Calculated properties

crystal & symmetry & case & measured & theory & remark & result \\
\hline
NiWO4 & P2/c & +3% biaxial strain in the (100) plane & unstrained NiWO4 (P2/c): ordered moment 2.25 μB (single crystal, for Ni, single-crystal neutron diffraction) & HISS & not the ground state & largest spin moment on one atom 1.792 μB; energy relative to the unstrained cell 17.77 meV/atom; mean in-plane stress, positive in tension 8.868 GPa \\
MgMn$_{3}$OTe$_{3}$ & C2, no. 5 & - & - & PBEsol+SOC & - & largest spin moment on one atom 3.998 μB; largest orbital moment on one atom, in size 0.040 μB \\
F$_{6}$MoSr & C2/m, no. 12 & +1.5% isotropic strain within the (100) plane & - & DFT-r2SCAN & doubtful: it relaxed to a cell whose proportions differ from the given one's by over 8% & largest spin moment on one atom 1.240 μB; energy relative to the unstrained cell 2.403 meV/atom; mean in-plane stress, positive in tension 1.749 GPa \\
AlCrNiTi & F-43m, no. 216 & - & - & DFT-HSE06 & - & largest spin moment on one atom 3.727 μB \\
MoSSe$_{3}$V & P3m1, no. 156 & - & - & r2SCAN+D3(BJ)+SOC & - & largest spin moment on one atom 1.084 μB; largest orbital moment on one atom, in size 0.007 μB \\
Pb2CoZnO2Se2 & P3m1 & - & - & DFT-HSE06 & not the ground state & largest spin moment on one atom 2.487 μB \\
F$_{6}$NiPt & R-3, no. 148 & +1.5% isotropic strain within the (10-10) plane & - & r2SCAN+rVV10 & - & largest spin moment on one atom 1.734 μB; energy relative to the unstrained cell 1.703 meV/atom; mean in-plane stress, positive in tension 1.590 GPa \\
CaI$_{6}$MgV & P312, no. 149 & +2% isotropic strain within the (0001) plane & - & r2SCAN+D3(BJ)+SOC & - & largest spin moment on one atom 2.669 μB; largest orbital moment on one atom, in size 0.013 μB \\
AgF$_{6}$Ti & P-1, no. 2 & - & - & HISS & - & largest spin moment on one atom 0.766 μB \\
Ba2CaRuSe6 & I4/m & - & - & HSE12s & - & largest spin moment on one atom 0.000 μB \\
CdF$_{6}$Rh & R-3, no. 148 & lattice fixed to that of HgRhF$_{6}$ & - & mBEEF & - & largest spin moment on one atom 0.749 μB \\
NiO$_{8}$Re$_{2}$ & P-3m1, no. 164 & - & - & DFT-HSE06 & - & largest spin moment on one atom 1.764 μB \\
KSc2FeO6 & R-3 & on the lattice of KLa2FeO6 & - & DFT-r2SCAN & - & largest spin moment on one atom 2.444 μB \\
CaFeOTe & P2$_{1}$/m, no. 11 & lattice fixed to that of CaFeOSe & - & PBE0 & - & largest spin moment on one atom 3.498 μB \\
MnSe$_{4}$SnTl$_{2}$ & I-42m, no. 121 & lattice fixed to that of Tl$_{2}$MnSnTe$_{4}$ & - & DFT-HSE06 & - & largest spin moment on one atom 4.524 μB \\
C$_{6}$Si$_{5}$V & P3m1, no. 156 & - & - & HSE03 & - & largest spin moment on one atom 1.011 μB \\
F$_{6}$RhZn & R-3, no. 148 & +2.4% isotropic strain within the (0001) plane & - & HISS & - & largest spin moment on one atom 0.720 μB; energy relative to the unstrained cell 1.492 meV/atom; mean in-plane stress, positive in tension 0.775 GPa \\
AlFeLa$_{2}$O$_{6}$ & I4/m, no. 87 & +3% biaxial strain in (001), no Poisson relaxation & - & DFT-HSE06 & not the ground state; doubtful: two programs disagree under PBEsol & largest spin moment on one atom 4.153 μB; energy relative to the unstrained cell 24.80 meV/atom \\
F$_{4}$GdO$_{4}$Y$_{3}$ & Cm, no. 8 & - & - & DFT-HSE06 & - & largest spin moment on one atom 6.933 μB; energy of mixing from GdOF and YOF in the R-3m structure 1.742 meV/atom \\
CdHgO$_{4}$V & Cm, no. 8 & - & - & optB88-vdW & - & largest spin moment on one atom 0.963 μB \\
Mg$_{4}$MnSe$_{2}$Te$_{3}$ & Imm2, no. 44 & - & - & DFT-HSE06 & not the ground state & largest spin moment on one atom 4.657 μB \\
tetragonal copper nitroprusside (C$_{5}$CuFeN$_{6}$O) & - & +2.4% isotropic strain within the (001) plane & - & DFT-PBEsol & - & largest spin moment on one atom 0.665 μB; energy relative to the unstrained cell 11.70 meV/atom; mean in-plane stress, positive in tension 3.802 GPa \\
CaMo$_{2}$O$_{4}$ & I4$_{1}$/amd, no. 141 & +3.6% [100] uniaxial strain & - & AM05 & - & largest spin moment on one atom 1.567 μB \\
CdHgMn2Te4 & P3m1, No. 156 & - & - & DFT (LDA) & not the ground state & largest spin moment on one atom 4.758 μB \\
Ba$_{3}$Mn$_{2}$O$_{8}$ & R-3m, no. 166 & - & - & DFT-PBEsol & - & largest spin moment on one atom 1.434 μB \\
CsNdO$_{2}$ & R-3m, no. 166 & 4 GPa & - & vdW-DF2 & - & largest spin moment on one atom 2.850 μB \\
Hf$_{2}$MoS$_{4}$Se$_{4}$Ta & C2/m, no. 12 & - & - & HISS & not the ground state & largest spin moment on one atom 2.223 μB \\
IrLa$_{6}$O$_{12}$ & R-3, no. 148 & +2.4% [0001] uniaxial strain & - & DFT-r2SCAN & - & largest spin moment on one atom 1.401 μB; energy relative to the unstrained cell 4.182 meV/atom; uniaxial stress, positive in tension 3.364 GPa \\
ClGdTe & P4/nmm, no. 129 & - & - & PBEsol+SOC & - & largest spin moment on one atom 6.714 μB; largest orbital moment on one atom, in size 0.105 μB \\
Rb2VMnF6 & Fm-3m & - & - & r2SCAN+SOC & - & largest spin moment on one atom 4.601 μB; largest orbital moment on one atom, in size 0.027 μB \\
LiFe2IO6 & R3 & - & - & r2SCAN+rVV10 & - & largest spin moment on one atom 3.900 μB \\
AuCrSe$_{2}$ & R3m, no. 160 & - & - & DFT-r2SCAN & - & largest spin moment on one atom 3.058 μB \\